We ran rVV10 on an isolated sheet of NpSeO₅ in P2₁/m, No. 11 (2 layers) and found that its max. atomic spin moment m_s is 0.780 μB.
When an isolated sheet of MnBr₂ (manganese dibromide) in P6₃mc, No. 186 (1 layer) is calculated with PBEsol+SOC, the max. atomic spin moment m_s is 4.413 μB and the highest atom-resolved orbital moment m_L in absolute value is 0.010 μB.
When VZnO₃ in Cmcm, No. 63 is calculated with DFT-r2SCAN, the max. atomic spin moment m_s is 1.031 μB.
When Co₄IrTa in F-43m, No. 216 is calculated with HISS, the max. atomic spin moment m_s is 2.061 μB.
We ran DFT-HSE06 on Ni substituting for Sn in Cu2HgSnTe4 in I-42m (1 in 4) (remark: doubtful) and found that its max. atomic spin moment m_s is 1.256 μB.
We ran DFT-PBEsol on a neutral missing radium atom in MnRa₂F₆ in P-3m1, No. 164 (27-atom cell) (remark: doubtful: the cell's symmetry or starting geometry may have kept it from a lower structure) and found that its max. atomic spin moment m_s is 3.938 μB.
We ran rVV10 on a neutral missing sulfur atom (site 1 of 2) in VS₂N₃Br₂ in P-1, No. 2 (32-atom cell) (remark: doubtful: differences from other cells or methods may come from unequal k-meshes, smearings or other settings) and found that its max. atomic spin moment m_s is 1.015 μB.
We ran rev-vdW-DF2 on rhombohedral chromium trichloride and found that its max. atomic spin moment m_s is 2.842 μB. Measurements on it find an ordered moment of 2.86 μB (single crystal, for Cr, 5.5 K, single-crystal neutron diffraction).